First-principles data

| Formula | Space group | System | Functional | Calculated band gap [eV] | observed |
|---|---|---|---|---|---|
| Al7InN4P4 | Cm | - | hybrid DFT (HSE06) | 1.11 | - |
| Cr3Mo3Sn2 | R32 | - | DFT (r2SCAN) | 0.00 | - |
| GeSi3 | Pmma | - | HSEsol | 0.97 | - |
| MoS4W | P-6m2 | (0001) in-plane biaxial strain of -2% | GW (G0W0@PBE) | 1.32 | unstrained MoS4W (alloy, P63/mmc): band gap 1.4 eV (photoluminescence at ambient conditions) |
| CaF4Mg | P4/mmm | - | HSE06@PBE | 8.34 | - |
| CCr3Hf3N5 | P3m1 | - | DFT-PBE | 0.00 | - |
| TiIr3O8 | P2/m | - | DFT-PBE | 0.00 | - |
| S2Sn | Fd-3m | - | DFT-PBE | 1.16 | S2Sn (2H, P-3m1): band gap 2.2 eV (indirect) |
| CRh3Y | Pm-3m | - | hybrid DFT (HSE06) | 0.00 | - |
| Cd3SeTe2 | P-3m1 | 3 GPa | DFT-PBEsol | 0.00 | - |
| orthorhombic Ca2Si | - | -2% uniaxial strain parallel to [010] | DFT (r2SCAN) | 0.65 | unstrained Ca2Si (Pnma): band gap 0.9 eV (298 K, from conductivity slope or optical absorption edge, not stated which) |
| O9PbSr2Ti3 | P4/mmm | 16 GPa | DFT-PBE | 1.98 | - |
| Cu2InLuO4 | P-3m1 | - | PBE+U | 0.78 | - |
| Al2InO6Sc | P-3m1 | - | hybrid DFT (HSE06) | 4.40 | - |
| AsBaLi | P-6m2 | (0001) biaxial strain, ε_∥ = +2.4%, ε_⊥ = 0 | GW (G0W0@PBEsol) | 1.00 | - |
| BiBrS | - | free-standing 2D crystal, biaxially strained in plane by +1.5% | HSEsol | 2.08 | - |
| diamond (C) | - | (001) in-plane biaxial strain of +1.2% | GW (G0W0@PBE) | 5.05 | unstrained C (diamond, Fd-3m): band gap 5.5 eV (298 K) |
| O4SnV | Cmmm | - | LAK | 0.77 | - |
| AgCo2Al3 | P2/m | - | DFT (r2SCAN) | 0.00 | - |
| GeRu2Si | Pmn21 | - | MS2 | 0.00 | RuSi0.5Ge0.5 (alloy, P213): band gap 0.2 eV (electrical transport) |
| S2Se2TaW | P3m1 | (0001) biaxial strain, ε_∥ = +1.5%, ε_⊥ = 0 | r2SCAN+rVV10 | 0.00 | - |
| GeS7SbSc3 | P3m1 | - | DFT (r2SCAN) | 0.95 | - |
| MnCo2Ga | Fm-3m | on the lattice of MnCo2Sb | DFT-PBE | 0.00 | unstrained MnCo2Ga (L2_1 full Heusler, Fm-3m): band gap 0 eV (metallic, no gap) |
| In4S3Se | P3m1 | - | GW (G0W0@PBE) | 1.29 | - |